Calculated properties

Experimentally, C6H18SSi2 (C2/c) at ambient pressure has a volume of 10.43 Å³/atom (100 K, diffraction). Within PET-MAD-S 1.6+D3(BJ) (machine-learned potential), C₆H₁₈SSi₂ [C2/c] (at 4 GPa) is found to have a cell volume per atom of 7.8 Å3/atom.
Experiment gives Li (Im-3m) a volume of 21.63 Å³/atom (293 K, diffraction). Within HSE03, body-centered cubic metallic lithium is found to have a cell volume per atom of 20.6 Å3/atom.
HfSnS2Se2 [Cm] was studied in r²SCAN+D3(BJ), where its cell volume per atom equals 24.6 Å3/atom.
Within DFT (PBEsol), Fe3Co2 [P-3m1] is found to have a cell volume per atom of 12.2 Å3/atom.
Ta₅Se₄ [I4/m] was studied in CHGNet 0.3.0 (machine-learned potential), where its cell volume per atom equals 19.6 Å3/atom.
Within r²SCAN+SOC, VSi [P2₁3] is found to have a cell volume per atom of 13.1 Å3/atom.
AuAgPd6In4 [P3m1] was studied in MS2, where its cell volume per atom equals 16.7 Å3/atom.
Within DFT (PBEsol), MgCd₂ZnTe₄ [R3m] ((0001) plane strained biaxially by -2.25%) is found to have a cell volume per atom of 31.5 Å3/atom.
C₂HgN₂O₂ [Cmce] (at 3 GPa) was studied in rev-vdW-DF2, where its cell volume per atom equals 13.3 Å3/atom.
Pt₇In₃ [C2/m] (at 5 GPa) was studied in PET-OMat-S (machine-learned potential), where its cell volume per atom equals 16.5 Å3/atom.
Mn₂AlPt [P4/mmm] was studied in DFT (PBEsol) (remark: not the ground state), where its cell volume per atom equals 13.0 Å3/atom.
Pb₅SnS₅Se [Pm] was studied in hybrid DFT (HSE06), where its cell volume per atom equals 26.9 Å3/atom.
Within optPBE-vdW, LiTiIrSn [F-43m] is found to have a cell volume per atom of 15.8 Å3/atom.
Within EAM (force field), L12 trinickel aluminide is found to have a cell volume per atom of 11.0 Å3/atom.
As measured, LaSn3 (Pm-3m) has a volume of 27.17 Å³/atom (diffraction). L12 LaSn3 [Pm-3m] was studied in DFT (r2SCAN), where its cell volume per atom equals 27.6 Å3/atom.
MgZn₇S₈ [I4̄2m] was studied in DFT (r2SCAN), where its cell volume per atom equals 19.9 Å3/atom.
Mg4NiPd2Ag [R-3m] was studied in DFT (r2SCAN), where its cell volume per atom equals 15.8 Å3/atom.
Ti₃Mo₄ [I4/mmm] (at 10 GPa) was studied in DFT (PBEsol), where its cell volume per atom equals 14.8 Å3/atom.
Within PET-OMat-S (machine-learned potential), Zr₄MoC₄ [I4/m] is found to have a cell volume per atom of 13.7 Å3/atom.
As measured, unstrained GeO2 (P3121) has a volume of 13.54 Å³/atom (298 K, diffraction). hexagonal germanium oxide (under uniaxial strain of +1.5% in the [11̄00] direction) was studied in hybrid DFT (HSE06), where its cell volume per atom equals 14.2 Å3/atom.
Experiment gives TaN (P6/mmm) a volume of 11.31 Å³/atom (diffraction). delta-tantalum mononitride [Fm3̄m] was studied in DFT (r2SCAN), where its cell volume per atom equals 10.7 Å3/atom.
In the lab, Cs2LiScCl6 (R-3m) shows a volume of 27.66 Å³/atom (diffraction). Within TPSS, Cs2LiScCl6 [Fm-3m] is found to have a cell volume per atom of 27.8 Å3/atom.
SnCdSSe [P2/m] was studied in DFT (LDA), where its cell volume per atom equals 22.3 Å3/atom.
LaHfSbO6 [P312] (-1% biaxial strain in the (11-20) plane) was studied in MS1, where its cell volume per atom equals 14.3 Å3/atom.
Within DFT (r2SCAN), RbRuS2 [C2/c] (at 4.5 GPa) is found to have a cell volume per atom of 22.8 Å3/atom.
Within DFT (PBEsol), BaZn₂Si [P6₃/mmc] is found to have a cell volume per atom of 22.7 Å3/atom.
Y3InTe6 [R3m] was studied in r²SCAN+D3(BJ), where its cell volume per atom equals 33.8 Å3/atom.
Within DFT (r2SCAN), CsMg₂Zn₂Bi₃ [R3̄m] is found to have a cell volume per atom of 32.2 Å3/atom.
Within r²SCAN+rVV10, Ga4Te2SeS [R3m] is found to have a cell volume per atom of 26.6 Å3/atom.
When CrSi2 (P6222) is measured, the volume is 12.02 Å³/atom (diffraction). C40 chromium disilicide was studied in PET-MAD-S 1.6 (machine-learned potential), where its cell volume per atom equals 11.7 Å3/atom.
Within SevenNet-l3i5 (machine-learned potential), infinite-layer SrCuO2 [P4/mmm] is found to have a cell volume per atom of 13.6 Å3/atom.
SrOsFeO₆ [P3̄1m] was studied in DFT (PBEsol) (remark: not the ground state), where its cell volume per atom equals 13.2 Å3/atom.